MnC2H3PO6·2H2O (P21/c): theory against experiment

### Volume
| source | value | notes |
|---|---|---|
| r2SCAN+U+rVV10 | 8.66 Å³/atom | calculated |
| measured | 8.90 Å³/atom | 130 K, diffraction |